DFT results

PET-OMat-S (machine-learned potential) run on wurtzite indium antimonide, ε = +1.5% along [0001], all other strain components zero (remark: without LO-TO splitting) finished: highest optical phonon frequency at Γ = 160 cm^-1; vs measured: unstrained InSb (F-43m): highest zone-centre phonon = 179.5 cm⁻¹ (300 K, THz-TDS and far-FTIR reflectivity)
DFT-r2SCAN run on Fr2HfF6 (P-3m1, #164) (remark: without LO-TO splitting) finished: highest optical phonon frequency at Γ = 578 cm^-1
BEEF-vdW run on WNi2 (P6/mmm, #191) (remark: without LO-TO splitting) finished: highest optical phonon frequency at Γ = 312 cm^-1
PET-MAD-S 1.6 (machine-learned potential) run on InGa5As3Sb3 (P3m1), +2.4% biaxial strain in the (0001) plane (remark: without LO-TO splitting) finished: highest optical phonon frequency at Γ = 256 cm^-1